zinc-blende GaAs: calculated and measured properties

Longitudinal speed of sound: experiment: 5.2 km/s (293 K); 5.15 km/s (acoustic velocity for backward Brillouin scattering); 5.24 km/s; 5.09 km/s (298 K) | calculated: optB86b-vdW 4.81 km/s; PBE+D3(BJ) 4.868 km/s; SevenNet-0 (machine-learned potential) 4.305 km/s; r2SCAN meta-GGA 5.074 km/s; AM05 4.888 km/s; r2SCAN+D4 5.11 km/s; CHGNet 0.3.0 (machine-learned potential) 2.094 km/s; GGA-PBE 4.767 km/s; r2SCAN+D3 5.11 km/s; DFT-LDA 4.994 km/s; r2SCAN+rVV10 5.1 km/s; BEEF-vdW 4.67 km/s; revPBE 4.541 km/s; rev-vdW-DF2 4.79 km/s
Static dielectric constant: experiment: 12.9 (zincblende, 300 K); 13.1 (cubic); 12.8 (zincblende); 13 (zincblende) | calculated: r2SCAN0 11.8; HSEsol 12.7; DFT-LDA 15.8; PBE+D3 16; GGA-PBEsol 16.2; r2SCAN+D4 13.3; PBE0 12.6; revPBE+D3 15; r2SCAN+D3 13.3; HSE06+D3 12.2; HSE06 hybrid DFT 12.9; r2SCAN+rVV10 13.4; r2SCAN meta-GGA 13.6; r2SCANh 12.7
Electron mobility at 300 K: experiment: 8800 cm²/(V s) (cubic); 8500 cm²/(V s) (cubic, 300 K); 8600 cm²/(V s) (zincblende, 300 K); 9000 cm²/(V s) (295 K, Hall mobility) | calculated: PBEsol on HSE06 bands + spin-orbit coupling 9124 cm²/(V s)
Poisson's ratio: experiment: 0.24; 0.244 (isotropic average of measured elastic constants); 0.29 (sphalerite); 0.25 | calculated: AM05 0.232; HSE06 hybrid DFT 0.23; GGA-PBEsol 0.243; BEEF-vdW 0.216; GGA-PBE 0.228; r2SCAN meta-GGA 0.238; PBEsol+D3 0.249; DFT-LDA 0.244; PBE0 0.231; BLYP 0.197; vdW-DF-cx 0.244; OFR2 0.246; Tersoff (force field) 0.277; SevenNet-0 (machine-learned potential) 0.303
Transverse speed of sound: experiment: 3.35 km/s (single crystal, 300 K, piezoelectrically active shear mode) | calculated: r2SCAN+D3 3.01 km/s; MACE-MPA-0 (machine-learned potential) 2.556 km/s; GGA-PBE 2.822 km/s; RPBE+D3 2.825 km/s; optB86b-vdW 2.83 km/s; revTPSS 2.84 km/s; PBE+rVV10L 2.809 km/s; DFT-LDA 2.901 km/s; r2SCAN meta-GGA 2.995 km/s; LAK 3.063 km/s; GGA-PBEsol 2.85 km/s; MACE-MPA-0+D3(BJ) (machine-learned potential) 2.643 km/s; RPBE 2.901 km/s; SevenNet-0 (machine-learned potential) 2.287 km/s
Grüneisen parameter at 300 K: experiment: 0.75 (high-temperature value, thermal expansion) | calculated: PBEsol, quasi-harmonic to first order 0.76; PET-OMAD-S (machine-learned potential) 0.713; r2SCAN meta-GGA 0.811; r2SCAN, quasi-harmonic to first order 0.816; GGA-PBEsol 0.747